Computed values

Ba5Sb2OTe (space group P4/mmm) by DFT-PBEsol → cell volume per atom 37.1 Å^3/atom
TiTaSi$_{4}$ (space group No. 22) by r2SCAN+SOC → cell volume per atom 14.2 Å^3/atom
HfNi$_{2}$Si$_{2}$ (space group No. 139), P = 20 GPa by HSEsol → cell volume per atom 12.0 Å^3/atom
SrPdZnGa (space group No. 160) by PET-OMat-S (machine-learned potential) → cell volume per atom 23.5 Å^3/atom
SiSn (space group No. 186) by DFT (LDA) → cell volume per atom 26.7 Å^3/atom
Ca$_{2}$Co$_{3}$Zn (space group No. 166) by MACE-MPA-0 (machine-learned potential) → cell volume per atom 16.5 Å^3/atom
Be$_{3}$ZnSe$_{4}$ (space group No. 215), P = 2.5 GPa by DFT-PBEsol → cell volume per atom 17.6 Å^3/atom
AgAl4 (space group I4/m) by DFT-PBEsol → cell volume per atom 16.4 Å^3/atom
BaCuSn$_{3}$ (space group No. 107) by AM05 → cell volume per atom 26.1 Å^3/atom
SiBiSe$_{3}$ (space group No. 148) by HSE06+D3(BJ) → cell volume per atom 25.7 Å^3/atom
HfCu2 (space group P6/mmm), +2.25% biaxial strain in the (0001) plane by SG4 → cell volume per atom 14.8 Å^3/atom
CaSr$_{3}$S$_{4}$ (space group No. 123) by DFT (r2SCAN) → cell volume per atom 26.5 Å^3/atom
Rh$_{2}$Cd$_{3}$AuZn$_{6}$ (space group No. 107) by DFT (r2SCAN) → cell volume per atom 15.8 Å^3/atom
BaPdGe$_{3}$ (space group No. 107) by DFT (r2SCAN) → cell volume per atom 21.8 Å^3/atom
Hf$_{2}$Ti$_{2}$In (space group No. 71) by PET-OMAD-S (machine-learned potential) → cell volume per atom 19.6 Å^3/atom
La$_{3}$As$_{2}$S (space group No. 164) by MACE-MPA-0 (machine-learned potential) → cell volume per atom 28.2 Å^3/atom
Zr$_{5}$Mo$_{2}$ (space group No. 139) by PET-OMAD-S (machine-learned potential) → cell volume per atom 19.8 Å^3/atom
Ru$_{2}$Pd$_{4}$NiPtGe$_{4}$ (space group No. 121) by SevenNet-l3i5 (machine-learned potential) → cell volume per atom 15.4 Å^3/atom
Pb3Si3Ge2 (space group Pmm2) by PET-MAD-S 1.6 (machine-learned potential) → cell volume per atom 28.0 Å^3/atom
Zr$_{2}$CoIr$_{3}$In$_{2}$ (space group No. 21) by HSEsol → cell volume per atom 16.2 Å^3/atom
V$_{8}$Pd (space group No. 139) by MACE-MPA-0 (machine-learned potential) → cell volume per atom 13.5 Å^3/atom
BaZrN$_{2}$ (space group No. 129) by optPBE-vdW → cell volume per atom 18.5 Å^3/atom
GaAlN$_{2}$ (space group No. 166), under uniaxial strain of +1.6% in the [11$\bar{2}$0] direction by PET-OMat-S (machine-learned potential) → cell volume per atom 9.2 Å^3/atom
BSeCl (space group No. 38) by DFT (LDA) → cell volume per atom 22.5 Å^3/atom
SrAg$_{2}$GeP (space group No. 107) by DFT-PBEsol → cell volume per atom 20.0 Å^3/atom
Ti$_{2}$Au$_{2}$NiCuZn$_{2}$ (space group No. 115) by hybrid DFT (HSE06) → cell volume per atom 14.7 Å^3/atom
ZrRhPdAu (space group No. 47), under uniaxial strain of +1.6% in the [010] direction by rev-vdW-DF2 → cell volume per atom 16.5 Å^3/atom
Sn$_{2}$GeSi$_{5}$ (space group No. 25) by PET-OMat-S (machine-learned potential) → cell volume per atom 24.2 Å^3/atom
titanium trisulfide (TiS$_{3}$) (space group No. 11) by SevenNet-0+D3(BJ) (machine-learned potential) → cell volume per atom 17.5 Å^3/atom [observed: volume = 18.12 Å³/atom (293 K, diffraction)]
chlorine monofluoride (ClF) (space group No. 14), P = 6 GPa by DFT (LDA) → cell volume per atom 13.5 Å^3/atom
CaBeSi$_{2}$As$_{4}$ (space group No. 82) by r2SCAN+rVV10 → cell volume per atom 22.7 Å^3/atom
PtAg3 (space group Pm-3m) by hybrid DFT (HSE06) → cell volume per atom 16.8 Å^3/atom